Calculated properties

We ran PBE on MoFeCo2P2 (space group P-62m) and found that its lattice constant a is 5.769 Å and its lattice parameter c is 7.219 Å.
We ran r²SCAN on Ta substituting for Zr in ZrNbF6 (space group Fm-3m) (1 in 4) and found that its lattice constant a is 8.286 Å, its ⟨dNN⟩ (dopant site, 6-fold coordination) is 2.030 Å and its volume change per atom is -0.999 %.
When a (110)-cut slab of TaC (about 10 Å thick) is calculated with PBE, the lattice constant a is 3.167 Å, the cell parameter along the b axis is 4.479 Å, the average distance from each atom to its closest neighbor is 2.173 Å and the out-of-plane distance between the outermost atoms is 7.948 Å.
As measured, Bi2Se2Te (R-3m) has a = 4.218, c = 29.24 Å (tetradymite type). We ran PBE+D3(BJ) on skippenite (Bi2Se2Te) and found that its lattice constant a is 4.231 Å and its lattice parameter c is 28.81 Å.
When Cd3HgS2Se2 (space group Pm) is calculated with PBE, the lattice constant a is 7.028 Å, the cell parameter along the b axis is 4.305 Å and the lattice parameter c is 7.450 Å.
Measurements on NbSiAs (P4/nmm) find a = 3.491, c = 7.899 Å (diffraction). When NbSiAs (space group P4/nmm) is calculated with PBE, the lattice constant a is 3.509 Å, the lattice parameter c is 7.955 Å, the density ρ is 6.643 g/cc, the average distance from each atom to its closest neighbor is 2.618 Å and the closest atom–atom distance is 2.481 Å.
When a Hf-for-Ti substitution (Hf(Ti)) in TiTaW2Mo4 (space group R-3m) (1 in 4) is calculated with LDA, the lattice constant a is 4.435 Å, the lattice parameter c is 21.72 Å, the ⟨dNN⟩ (dopant site, 8-fold coordination) is 2.740 Å and the volume change per atom is 0.806 %.
When Ni2Cu3 (space group C2/m) is calculated with PBEsol, the lattice constant a is 8.254 Å, the cell parameter along the b axis is 2.497 Å, the lattice parameter c is 6.116 Å, the density ρ is 9.336 g/cc, the average distance from each atom to its closest neighbor is 2.463 Å and the lattice angle β of the conventional cell is 119.6 °.
Measurements on ZrCuSiAs (P4/nmm) find a = 3.674, c = 9.571 Å. We ran PBE on ZrCuSiAs (space group P4/nmm) and found that its lattice constant a is 3.675 Å and its lattice parameter c is 9.680 Å.
We ran r²SCAN on a Si-for-P substitution (Si(P)) in In3P2As (space group P-3m1) (1 in 8) and found that its lattice constant a is 3.935 Å, its lattice parameter c is 9.675 Å, its ⟨dNN⟩ (dopant site, 6-fold coordination) is 2.801 Å and its volume change per atom is 0.613 %.
We ran r²SCAN on P substituting for Si (next to 4 Si) in SnGeSi4 (space group P3m1) (1 in 16) and found that its lattice constant a is 4.014 Å, its lattice parameter c is 9.751 Å, its ⟨dNN⟩ (dopant site, 4-fold coordination) is 2.395 Å and its volume change per atom is -0.535 %.
We ran PBE on O substituting for N (site 1 of 4) in HfTi2N3 (space group P-3m1) (16.7% O) and found that its lattice constant a is 3.076 Å, its lattice parameter c is 15.20 Å, its ⟨dNN⟩ (dopant site, 6-fold coordination) is 2.281 Å and its volume change per atom is 0.596 %.
When a Hf-for-In substitution (Hf(In)) in InGaPSb (space group Pmm2) (12.5% Hf) is calculated with PBE, the lattice constant a is 4.270 Å, the cell parameter along the b axis is 4.309 Å, the lattice parameter c is 6.132 Å, the ⟨dNN⟩ (dopant site, 4-fold coordination) is 2.665 Å and the volume change per atom is 0.353 %.
Experimentally, HfN (Fm-3m) has a density of 14 g/cm³. When HfN (space group P6_3/mmc) is calculated with PBE, the lattice constant a is 3.156 Å, the lattice parameter c is 5.446 Å, the density ρ is 13.61 g/cc, the average distance from each atom to its closest neighbor is 2.274 Å and the closest atom–atom distance is 2.274 Å.
We ran r²SCAN on In3AlN4 (space group P3m1) and found that its lattice constant a is 3.430 Å and its lattice parameter c is 11.21 Å.
We ran PBEsol on a Si-for-Hf substitution (Si(Hf)) (site 2 of 2) in Hf3ZrO8 (space group P-4m2) (16.7% Si) and found that its lattice constant a is 3.547 Å, its lattice parameter c is 10.22 Å, its ⟨dNN⟩ (dopant site, 4-fold coordination) is 1.678 Å and its volume change per atom is -2.504 %.